Simulation summary

* Ba5Bi2O2 (space group Pnma, #62): HSE06 theoretical band gap 1.49 eV
* Fe2Zn (space group C2/m, #12): r²SCAN shear modulus G 44 GPa, elastic modulus (E) 120 GPa
* Cs11KMg2Ge16 (space group P21, #4): r²SCAN enthalpy of formation -0.30 eV atom⁻¹
* HfMnAs2 (space group P3m1, #156), (11-20) surface plane: r²SCAN specific surface energy 0.89 J m-2
* Sc3CO2 (space group Fddd, #70): r²SCAN shear modulus G 134 GPa, elastic modulus (E) 322 GPa
* Ba2O (space group Ibam, #72), (130) surface plane: r2SCAN+rVV10 work function Φ 2.43 eV
* NaGeSi2As3 (space group C2/m, #12): HSE06 theoretical band gap 1.51 eV
* pyrochlore scandium disilicate (space group Fd-3m, #227): HSE06 enthalpy of formation -3.24 eV atom⁻¹
* Zn2Be8Se7S3 (space group P2): G0W0 from r2SCAN (with r2SCAN's spin-orbit coupling added) theoretical lowest direct energy gap at the G0W0 level including spin–orbit interaction 4.24 eV, theoretical difference between the direct and fundamental band gaps (G0W0+SOC) 0.15 eV
* MnAs (space group Fm-3m): r²SCAN maximum local magnetic moment 3.99 μB, magnetization 1.30 T, Fermi-level spin polarization magnitude 64 %, energy of the lowest non-ferromagnetic order relative to the ferromagnetic state 42 meV per magnetic atom [experimental value: MnAs (P63/mmc): ordered moment = 3.3 μB (for Mn, 4 K, neutron diffraction), saturation magnetisation = 1.09 T (low temperature, T to 0 K)]
* Ti8NiIn3B12 (space group P-3, #147), (0001) surface plane: the study of adsorption in HSE06 (starting from r2SCAN's structures) ΔE_H* (HSE06) -0.71 eV, CO adsorption energy (HSE06) -1.39 eV, HSE06 adsorption energy difference E_ads(H) − E_ads(CO) 0.68 eV
* K3Ca12Bi4Se3I3Br6 (space group Pm-3n): r²SCAN shear modulus G 19 GPa, elastic modulus (E) 46 GPa
* VPt2N (space group R3m): r²SCAN (remark: the magnetic order is undecided) maximum local magnetic moment 0.32 μB, magnetization 0.04 T, Fermi-level spin polarization magnitude 9 %
* NaTa3N4 (space group P63/mmc, #194): r²SCAN enthalpy of formation -1.06 eV atom⁻¹
* Pt2HfS4 (space group C2/m), (001) surface: r2SCAN+rVV10 specific surface energy 0.17 J m-2
* Al13SbP10S3 (space group P3, #143): r2SCAN+rVV10 enthalpy of formation -0.76 eV atom⁻¹
* AlRhO3 (space group P63/mmc, #194), (10-11) surface plane: r²SCAN specific surface energy 2.48 J m-2
* In14Ga13As2P27 (space group R3): r2SCANh net magnetic moment μ 0.00 μ_B/atom
* CuMg5O6 (space group C2/m, #12), (10-1) surface plane: r²SCAN ionisation energy 4.33 eV
* Pa2AlC (space group P63/mmc, #194), (10-11) surface plane: r²SCAN work function Φ 2.98 eV
* Nb6AsSe2 (space group Pnnm, #58): r²SCAN V/N 17.3 Å^3/atom
* YBi22MoAs8Se24 (space group P1, #1): r2SCAN+rVV10 theoretical band gap 0.50 eV
* Sc4GeN3 (space group P63/mmc): r²SCAN calculated density 4.59 g/cm³, energy above the lowest-energy combination of other phases 31 meV atom⁻¹, cohesive energy Ec 6.12 eV atom⁻¹, D(EF) 0.14 per eV per atom
* LiPtIn2 (space group Fm-3m): r2SCAN+rVV10 enthalpy of formation -0.59 eV atom⁻¹